Computed values

Formula, Symmetry, Theory, V/N [A^3/atom], experiment
Al8Mn4CaH, I4/mmm, DFT (r2SCAN), 14.6, -
BaCu2S2, P42/m, DFT (r2SCAN), 24.9, BaCu2S2 (Pnma): volume 19.51 Å³/atom (diffraction)
Be4Ni2C, I4/mmm, DFT (r2SCAN), 8.2, -
RhLaGe, Pnma, DFT (r2SCAN), 20.4, -